DFT results

- Ruddlesden-Popper ZrSr<sub>2</sub>O<sub>4</sub>, +1.6% isotropic strain within the (001) plane: DFT-r2SCAN strain normal to the (001) plane -0.961 %
- CuPt-ordered In<sub>0.5</sub>Al<sub>0.5</sub>P (R3m, No. 160), ε_[11-20] = +1.5%, uniaxial: HSE06@PBE calculated smallest direct gap 2.076 eV; vs experiment: In0.5Al0.5P (zincblende random alloy, F-43m): smallest direct gap 2.6 eV (film, low-temperature optical absorption)